Calculated properties

When Bi7 Te1 (Pnnm, no. 58) is calculated with r2SCAN+rVV10, the mean atomic volume is 35 Å³ per atom.

We ran r2SCAN on B2 O6 Sr1 Ti1 (R-3, no. 148) and found that its mean atomic volume is 11 Å³ per atom.

When Ag4 Cd1 Sn1 (F-43m, no. 216) is calculated with r2SCAN, the mean atomic volume is 20 Å³ per atom.

We ran r2SCAN on CrBO3 (R-3c) and found that its mean atomic volume is 9 Å³ per atom. In experiments on CrBO3 (R-3c), the volume is 8.59 Å³/atom (diffraction).